Calculated properties

When spinel ZnCr2S4 (space group Fd-3m) is calculated with LDA, the net magnetic moment is 0.85 μB per atom. When it is measured, the saturation moment per atom is 0.8571 μB (single crystal, in a saturating field, 1.5 K, pulsed-field magnetisation).

When tetragonal ordered Al0.5Ga0.5BAs2 (space group P-42m) is calculated with PBEsol, the density is 4.839 g/cm³, the mean distance to the nearest neighbour is 2.212 Å, the lattice constant a is 5.154 Å, the lattice constant c is 5.399 Å and the mean distance from the As site to its 4 nearest neighbours is 2.274 Å.

When triclinic ordered Hf0.25Zr0.75S2 (space group P1) is calculated with PBE, the hole mass (harmonic mean over directions) is 0.483 m_e.

We ran PBE on triclinic ordered Ta0.5Nb0.5P (space group P1) (remark: doubtful: it includes the strain energy of another functional's geometry) and found that its energy relative to the C2 order is -0.245 meV/atom.